CdO (space group Fm-3m) by HSE06 -> theoretical least direct gap 2.27 eV; vs expt.: smallest direct gap = 2.28 eV (100 K, thermoreflectance)